Crystal & Space group & Case & Functional & Remark & Result & measured \\
\hline
Fe-Pt compound Fe7Pt & I4/mmm & - & LDA & - & density of states within about 0.2 eV of the Fermi level 1.103 states/eV per atom; spin polarisation near the Fermi level 4.26 %; largest spin moment on one atom 2.385 μB; magnetocrystalline anisotropy (positive for an easy axis) 0.061 meV/atom; magnetocrystalline anisotropy per volume (positive for an easy axis) 0.866 MJ/m³; orbital moment of the most magnetic element 0.040 μB & - \\
InTi2N MAX phase & - & under biaxial strain of -1.5% in the (0001) plane & PET-OMAD-S (machine-learned potential) & - & volume 14 Å³/atom & - \\
InAsO4 & C2221 & - & LDA & - & mean electron mass 0.32 m_e & - \\
C12H16Cl2AuN4O2 & P-1 & under biaxial strain of +0.8% in the (001) plane & r²SCAN+D3(BJ) & - & energy relative to the unstrained cell 0.073 meV/atom; mean in-plane stress, positive in tension 0.147 GPa & - \\
ordered Mg0.25Hg0.75S0.625Se0.375 & P3m1 & - & PET-OMat-S (machine-learned potential) & - & shear modulus (Hill average) 16.28 GPa; Young's modulus (Hill average) 43.77 GPa; elastic constant C11 70.06 GPa; elastic constant C12 39.34 GPa; elastic constant C13 31.50 GPa; elastic constant C33 76.26 GPa & - \\
wurtzite-stannite CdCu2GeS4 & Pmn2_1 & under biaxial strain of -1% in the (010) plane & PBEsol & - & energy relative to the unstrained cell 1.725 meV/atom; mean in-plane stress, positive in tension -1.332 GPa & - \\
tin mercury sulfide Sn2HgS3 & I4/mmm & - & LDA & - & lowest optical phonon at the zone centre (negative if imaginary) 35.16 cm⁻¹ & - \\
Mg-Zr-Co-In compound MgZrCoIn & F-43m & in the unit cell of MgZrIrIn & LDA & - & longitudinal speed of sound in a polycrystal 4.527 km/s; transverse speed of sound in a polycrystal 2.292 km/s; elastic Debye temperature 296.1 K & - \\
ordered Mg0.5Zn0.5PbS2 & I-4 & - & PET-OMat-S (machine-learned potential) & doubtful: it relaxed to a cell whose proportions differ from the given one's by over 8% & energy of formation -0.7 eV/atom & - \\
ordered K0.5Na0.5TaO3 & Amm2 & +3% (100) biaxial strain, out-of-plane dimension fixed & SevenNet-0 (machine-learned potential) & - & energy relative to the unstrained cell 19.37 meV/atom; mean in-plane stress, positive in tension 7.067 GPa & - \\
copper silver tin antimonide Cu3Ag3Sn2Sb2 & Pm & - & PET-OMat-S (machine-learned potential) & - & volume 20 Å³/atom & - \\
bismuth nitride BiN9 & R-3 & - & rev-vdW-DF2 & - & volume 14 Å³/atom & - \\
calcium copper indium sulfide CaCu3InS4 & Ama2 & - & PBEsol & - & volume 19 Å³/atom & - \\
LiHg2InSe2S2 & P-4 & -1% biaxial strain in the (001) plane & mBEEF & - & mean electron mass 0.16 m_e & - \\
MnOsSi2 & P21 & at 12 GPa & PBEsol & - & volume 12 Å³/atom & - \\
PtSTe & F-43m & - & r2SCAN & - & density 7.797 g/cm³; mean distance to the nearest neighbour 2.503 Å; lattice constant a 10.65 Å; mean distance from the Pt site to its 3 nearest neighbours 2.420 Å & - \\
Mn-Ni-Cu compound MnNi5Cu2 & I4/mmm & at 8 GPa & PBEsol & - & change in volume -3.804 % & - \\
SnPTe3 & P2_1/m & - & PET-MAD-S 1.6 (machine-learned potential) & - & energy of formation 0.0 eV/atom & - \\
Nb-Ru compound NbRu3 & I4/mmm & - & r2SCAN & - & energy of formation -0.1 eV/atom & - \\
Zr3S4Te2 & P3m1 & at 3 GPa & r²SCAN+D3(BJ) & - & volume 23 Å³/atom & - \\
Ni-Au-Sn-Pb compound Ni6Au2SnPb11 & Pm & - & HSE06 & - & volume 22 Å³/atom & - \\
iron silicide Fe8Si & I4/mmm & FM & PBEsol & - & bulk modulus 192 GPa & - \\
C27H22N2O & P-1 & at 3 GPa & rVV10 & doubtful & mean electron mass 2.09 m_e & - \\
Y-Cu-Ag-Al compound Y3CuAg2Al3 & P-62m & - & r2SCAN & - & calculated band gap 0.0 eV & - \\
Pb3AsClBr2 & P4/mmm & - & PBEsol & without LO-TO splitting & top optical phonon 111 cm-1 & - \\
Fe-Co-In compound Fe5Co6In & Immm & under biaxial strain of +0.8% in the (001) plane & BEEF-vdW & - & net moment 2.0 μB/atom & - \\
iron gallium germanide Fe4Ga3Ge & R3 & - & r2SCAN & - & energy of formation 0.0 eV/atom & - \\
BaTiAs2O8 & P-3 & +4.5% biaxial strain in the (0001) plane & HSE06 & - & lattice constant a 5.373 Å; lattice constant c 7.394 Å; density 4.159 g/cm³; mean distance to the nearest neighbour 1.809 Å; shortest distance from O to its first shell of neighbours 1.657 Å; longest distance from O to its first shell of neighbours 1.937 Å & - \\
Fe-Pt compound Fe2Pt7 & P-31m & uniaxial strain ε = +0.5% along [0001] & BEEF-vdW & - & net moment 1.0 μB/atom & - \\
Hf3VN & Pm-3m & on the lattice of Hf3TaN & WC & - & density of states within about 0.2 eV of the Fermi level 0.804 states/eV per atom; largest spin moment on one atom 0.000 μB & - \\
manganese telluride MnTe & I4/m & - & HSE06 & - & calculated band gap 0.0 eV & MnTe (P63/mmc): band gap = 1.27 eV \\
PbSrPI & Pmm2 & in the unit cell of SrPbPBr & LDA & doubtful: the gap is so narrow that the bands may be crossed or inverted & calculated smallest direct gap 0.890 eV & - \\